Calculated properties

When TaNb2MoW2 in C2/m is calculated with PBEsol, the density of states within about 0.4 eV of the Fermi level is 0.701 states/eV per atom and the energy of mixing from TaNb2Mo3 and TaNb2W3 in the P2/m structure is -1.670 meV/atom.
We ran PBEsol on the neutral C vacancy (site 1 of 2) in Zr6C3O2 in C2/m (33-site supercell, all Δμ = 0 relative to the elemental phases) and found that its formation energy is 2.79 eV.
We ran HSE06 on the (11-20) surface of CdAlAsSe in R3m (6.2 Å film) and found that its computed band gap is 1.78 eV.
We ran HSE06 on WSi3O8 in Immm (remark: doubtful: it includes the strain energy of another functional's geometry) and found that its formation energy is -2.38 eV per atom.
When a 2D form of SnAu2F8 in P-1 (2-layer stack) is calculated with HSE06+D3(BJ), the electron effective mass is 2.45 electron masses.
We ran PBEsol+SOC on hexagonal perovskite Ba5Ta4O15 and found that its computed widest gap near the Fermi level is 3.029 eV and its computed gap between filled and empty levels is 3.029 eV. In the lab, it shows a band gap of 3.98 eV (powder, UV-vis diffuse reflectance).
We ran r2SCAN on MnAgIn2Se2S2 in Fmm2 and found that its magnetic moment is 0.56 μB per atom.
When substitutional Cd on the Ga site in MAX-phase niobium gallium carbide (1 of 8 replaced) is calculated with PBEsol, the density of states within about 0.4 eV of the Fermi level is 0.398 states/eV per atom.
When the (11-20) surface of Ti4InSnC2 in P-6m2 (4.7 Å thin film) is calculated with HSE12s, the density of states within about 0.2 eV of the Fermi level is 0.521 states/eV per atom.
When substitutional Ga on the Ge site in chalcopyrite magnesium germanium arsenide (1 of 8 replaced) is calculated with r2SCAN+D3(BJ) (remark: doubtful: it includes the strain energy of another functional's geometry), the substitution energy is 0.20 eV.
We ran LDA on substitutional O on the P site in La8As3P3N in R-3m (1 of 6 replaced) and found that its density of states within about 0.4 eV of the Fermi level is 0.542 states/eV per atom.
When ScIr2In in Fm-3m is calculated with HSE06, the density of states within about 0.4 eV of the Fermi level is 0.167 states/eV per atom.
When the (11-20) surface of HgZn2S3 in P3m1 (7.8 Å thin film) is calculated with HSE06, the computed smallest direct gap is 2.621 eV.
When CdHgZn2Se4 in Pm is calculated with PET-MAD-S 1.6 (machine-learned potential), the elastic Debye temperature is 203.3 K.
When the (100) surface of SrAu2SiSe4 in I222 (6.6 Å film) is calculated with r2SCAN+D4, the computed band gap is 2.68 eV.
When ScZrTaO6 in P42nm is calculated with HSE06, the formation energy is -3.40 eV per atom.
We ran HSE06 on Fr3HBr2 in P-3m1 and found that its computed band gap is 3.46 eV.
We ran rVV10 on MoBr2Cl2 in C2/m and found that its density of states within about 0.4 eV of the Fermi level is 0.428 states/eV per atom, its spin polarisation near the Fermi level is 58.50 %, its shear modulus (Hill average) is 11.09 GPa, its Young's modulus (Hill average) is 29.02 GPa, its highest zone-centre vibration of the computed cell is 352.3 cm⁻¹ and its largest spin moment on one atom is 0.686 μB.
When substitutional Re on the Ta site in wolframite-type scandium tantalate (1 of 4 replaced) is calculated with mTASK, the net spin moment of the cell is 2 μB.
When the (001) surface of B20 manganese monosilicide (4.5 Å thin film) is calculated with PBEsol, the density of states within about 0.2 eV of the Fermi level is 0.644 states/eV per atom, the spin polarisation near the Fermi level is -25.53 % and the largest spin moment on one atom is 2.739 μB.
We ran HSE06 on a (110) film of Zr5NO2 (about 10 Å thick (on the ordered crystal's own axes), with Se for the outermost O) and found that its computed band gap is 0.00 eV.
When CdPbAsP in Cc is calculated with PBEsol, the lowest optical phonon at the zone centre (negative if imaginary) is 40.28 cm⁻¹.
We ran r2SCAN on substitutional O on the C site (site 3 of 3) in Zr2Ta3C5 in R-3m (doped with 6.67% oxygen) and found that its density of states within about 0.4 eV of the Fermi level is 0.224 states/eV per atom.
We ran HISS on Ge substituting for Sn in Sr2SnO4 in P42/ncm (1 in 4) and found that its computed widest gap near the Fermi level is 5.825 eV and its computed gap between filled and empty levels is 5.825 eV. In experiments on undoped Sr2SnO4 (Cmce), the optical gap is 4.6 eV (roughly, at an unstated temperature, by optical absorption).
When the (010) surface of Pd5Se in C2/m (10.8 Å thin film) is calculated with PBEsol, the density of states within about 0.2 eV of the Fermi level is 0.873 states/eV per atom.
When the (010) surface of MgHg2SSe2 in Cmc21 (7.3 Å thin film) is calculated with HSE06, the computed band gap is 2.04 eV.
When the (001) surface of Ca8Y in I4/mmm (8.2 Å thin film) is calculated with HSE06, the computed band gap is 0.00 eV.
We ran r2SCAN on the (110) surface of CoCr2Se4 in C2/m (10.2 Å film) and found that its density of states within about 0.2 eV of the Fermi level is 0.361 states/eV per atom, its spin polarisation near the Fermi level is 68.42 % and its largest spin moment on one atom is 3.123 μB.
We ran r2SCAN on BaPtGa2 in R-3m and found that its volume is 24.1 Å³ per atom.
We ran PBEsol on substitutional Hf on the Cu site in chalcopyrite copper gallium diselenide (1 of 8 replaced) and found that its substitution energy is 1.55 eV.
When the (010) surface of Li3SbNi2O6 in C2/m (8.9 Å thin film) is calculated with SevenNet-0 (machine-learned potential), the surface energy is 1.02 J/m².
We ran HSE06+D3(BJ) on a 2D form of vanadium oxydibromide in Immm (3-layer stack) and found that its largest spin moment on one atom is 0.903 μB.